Al4TiCo2 (Cm) by r²SCAN → mean distance from the Ti site to its 14 nearest neighbours 2.822 Å
wurtzite InAs (P63mc), biaxially strained by -2% in the (0001) plane by GGA-PBE → lowest optical phonon at the zone centre (negative if imaginary) 37.31 cm⁻¹
β-BiI (C2/m) by optB88-vdW → computed band gap 0.57 eV; vs experiment: band gap 0.09 eV (ARPES)
ordered In0.75Ga0.25P (P-43m), using the In3GaAs4 cell parameters by GGA-PBE → computed band gap 0.37 eV; vs experiment: In0.75Ga0.25P (P63mc): band gap 1.6 eV (nanostructure, 10 K, photoluminescence assigned to band-to-band emission)
Ti2ZrBa3O9 (Amm2) by rigid-ion Morse (force field) (remark: doubtful) → volume 13.5 Å³/atom
Al2NP (P3m1), +2.4% (10-10) biaxial strain, out-of-plane dimension fixed by GGA-PBEsol → lowest optical phonon at the zone centre (negative if imaginary) 146.3 cm⁻¹
MoWSSe3 (Pmn21), biaxially strained by +1% in the (010) plane by PBE+D3(BJ) → mean electron effective mass 0.69 m_e
CrMnV2O8 (C2/m), +1% biaxial strain in the (001) plane by DFT-LDA → volume 11.2 Å³/atom
AlGa2ScO6 (R3), biaxially strained by -1% in the (0001) plane by PBEsol0 → computed band gap 6.83 eV
HfSrP2 (R-3m) by LAK → density of states within about 0.2 eV of the Fermi level 0.077 states/eV per atom
marcasite-type RuSb2 (Pnnm), -1.2% biaxial strain in the (001) plane by vdW-DF-C09 → lowest optical phonon at the zone centre (negative if imaginary) 89.44 cm⁻¹
GaInSc3N5 (I4mm), +1% strain along [001], no Poisson relaxation by GGA-PBE → energy relative to the unstrained cell 1.038 meV/atom, uniaxial stress, positive in tension 2.800 GPa
PbGe7 (P3m1), +1% uniaxial strain along [0001] by GGA-PBE → density of states within about 0.2 eV of the Fermi level 0.150 states/eV per atom, energy relative to the unstrained cell 0.828 meV/atom, uniaxial stress, positive in tension 1.057 GPa
ordered Cd0.75Zn0.25Se (P3m1) by HSE06@PBE → computed smallest direct gap 1.504 eV
ScFeNd2O6 (P4/mmm), using the La2FeScO6 cell parameters by r²SCAN (remark: doubtful) → largest spin moment on one atom 3.172 μB
Te-I by HSE → computed smallest direct gap 0.612 eV; vs experiment: band gap 0.33 eV
MgSe2 (P63/mmc) by HSE → computed smallest direct gap 0.856 eV
CdSeMoO6, isolated sheet, +3% equibiaxial in-plane strain by DFT-LDA → electron affinity 5.59 eV
GeSiAs2Cl2 (C2), biaxially strained by +0.75% in the (001) plane by GLLB-SC → computed smallest direct gap 1.963 eV
Ga2InScO6 (P3m1) by GGA-PBE → computed band gap 2.02 eV
TiNiSi2 (Pmn21), +1.6% biaxial strain in the (001) plane by GGA-PBEsol → lattice constant a 3.845 Å, lattice constant b 5.520 Å, lattice constant c 4.891 Å, density 5.207 g/cm³, mean distance to the nearest neighbour 2.419 Å, shortest distance from Ni to its first shell of neighbours 2.378 Å
In2PI (R3m), at 1 GPa by MACE-MPA-0+D3(BJ) (machine-learned potential) → volume 30.4 Å³/atom
FeCo3S8 (R-3) by PBE+U → density of states within about 0.4 eV of the Fermi level 0.307 states/eV per atom, spin polarisation near the Fermi level 96.72 %, largest spin moment on one atom 1.926 μB
NbTaSc2O8 (P2), -1.2% axial strain in the [100] direction by MACE-MPA-0 (machine-learned potential) → energy relative to the unstrained cell 0.810 meV/atom, uniaxial stress, positive in tension -1.790 GPa
V3ZnO7 (R-3) by PBE+U → volume 12.0 Å³/atom
Ti (Fm-3m) by DFT-LDA → density of states within about 0.2 eV of the Fermi level 1.673 states/eV per atom, mean Fermi velocity 3.580 10⁵ m/s
HfZrSrBaO6 (Pmmm) by rVV10+U → mean electron effective mass 0.51 m_e
ordered GaSe0.5S0.5, isolated sheet by DFT-LDA → formation energy -0.60 eV/atom
InGaAl2O6 (R3), -3.6% biaxial strain in the (10-10) plane by DFT-LDA (remark: doubtful) → hole mass (harmonic mean over directions) 1.496 m_e
FeNiSi4 (R-3m) by MACE-MPA-0 (machine-learned potential) → shear modulus (Hill average) 42.41 GPa, Young's modulus (Hill average) 116.1 GPa, elastic constant C11 222.6 GPa, elastic constant C12 117.7 GPa, elastic constant C13 101.3 GPa, elastic constant C33 241.4 GPa
Li6NBr3 (I4/m), -4.5% uniaxial strain along [100] by HSE06@PBE → computed smallest direct gap 3.508 eV
InS, isolated sheet by DFT-LDA → mean in-plane Young's modulus of the sheet 57.88 N/m